compound	symmetry	system	method	atomic volume [A^3/atom]	expt.
tetragonal Au4Al	#114	-	r²SCAN	17.5	Au4Al (P213): volume 16.59 Å³/atom (diffraction)
monoclinic NaSi2O4(OH)	#4	-	r²SCAN+rVV10	12.2	-
VO2F	P21/c	-	r²SCAN+rVV10	11.7	-
monoclinic Cs2Hg3I6Br2	#8	-	r²SCAN	46.7	-
MgAl2TiO6	R3	-	r²SCAN	9.3	-
YMnAl	Imma	-	r²SCAN+rVV10	19.9	-
tetragonal Ag3Ni2F7	#139	-	r²SCAN+U	12.9	-
monoclinic Ta3C2	#12	-	GGA-PBE	12.9	-
monoclinic K2BaPtSe5	#11	no spin	r²SCAN+rVV10	28.3	-
CeIr2	Fd-3m	-	r²SCAN	18.2	-
Fe2ON	Cm	-	r²SCAN+rVV10	11.2	-
orthorhombic CuInGeS4	#74	-	r²SCAN+rVV10	19.2	-
cubic CsRb2Bi	#225	-	HSE	47.4	-
TlTaF6	R-3	-	r²SCAN+rVV10	15.4	-
FeSnO2F2	Pmn21	-	r²SCAN+U	12.2	-
tetragonal barium molybdate(VI)	-	-	HSE	16.9	volume 16.67 Å³/atom (298 K, diffraction)
cubic ordered K0.25Na0.75Cl	#221	-	r²SCAN0	24.7	-
hexagonal HfIrGa	#189	-	GGA-PBE	17.0	-
Rb2Sb3	Fmmm	-	r²SCAN+rVV10	41.5	-
tetragonal Cs2Mg4GeSb2	#139	-	r²SCAN	31.2	-
orthorhombic La3BN4	#36	-	r²SCAN	15.5	-
orthorhombic NaLaO2 (sodium lanthanum oxide)	#62	-	r²SCAN	15.8	-
ReOsIr	Pnma	-	r²SCAN	14.2	-
BaPa2O6	P-3m1	-	r²SCANh	14.8	-